xenotime yttrium orthophosphate | DD-r²SCANH with spin-orbit coupling | theoretical band-gap energy: 9.74 eV; vs lab value: optical gap = 8.55 eV (powder, 7 K, exciton peak in VUV luminescence excitation spectrum)
CuGa (C2/m) | DFT-r2SCAN | mass density: 7.82 g/cc | energy above the lowest-energy combination of other phases: -10 meV/atom | E$_{coh}$: 3.48 eV atom⁻¹ | total DOS at the Fermi energy: 0.24 per eV per atom
Tl knocked out of InP at −0.2% strain | PBEsol Born-Oppenheimer dynamics with relativistic knock-on kinematics | electron threshold energy for knock-on displacement: 498 keV
K$_2$PbO$_2$ (potassium plumbite) (P$\bar{1}$, triclinic) | G0W0@r²SCAN (with r²SCAN's spin-orbit coupling added) | theoretical smallest direct gap from G0W0 with spin-orbit coupling: 3.55 eV | theoretical offset of the smallest direct gap above the band gap in G0W0 with SOC: 0.00 eV
NaSr$_8$N$_4$I$_5$ (P$\bar{3}$m1, trigonal) | DFT-r2SCAN | ΔH$_f$: -1.31 eV atom⁻¹
(010) ThPb$_4$Bi surface (Cmcm, orthorhombic) | r²SCAN+rVV10 | work function φ: 3.71 eV
WZ indium(III) phosphide | DFT-r2SCAN | net spin moment: 0.00 Bohr magnetons per atom
ThRu$_3$B$_2$ (P6/mmm, hexagonal) | DFT-r2SCAN | volume per atom: 13.5 Å^3/atom; vs lab value: volume = 13.54 Å³/atom (diffraction)
ilmenite-type NaMgCl$_3$ | r²SCAN+rVV10 | theoretical band-gap energy: 6.23 eV
(111) CsCl-type LaIn surface (Pm$\bar{3}$m, cubic) | r²SCAN+rVV10 | surface energy per unit area: 1.08 J/m^2
crystal of GaAs with magnesium doping of 10^17.35 per cm³, thermally annealed at 550 °C following 720 °C growth at anion share 0.9 under hydrogen at 10^−1 bar | VASP (PBEsol with hybrid band edges) | log₁₀ of the hole density in cm⁻³: 17.30 | log10 of the compensating charge concentration in cm⁻³: 15.97 | chemical-potential supersaturation: -0.493 eV
Al1 Li1 Se2 (Pna21) | DD-RSH-CAM with spin-orbit coupling | theoretical band-gap energy: 4.91 eV; vs lab value: band gap = 3.6 eV (powder, optical band gap)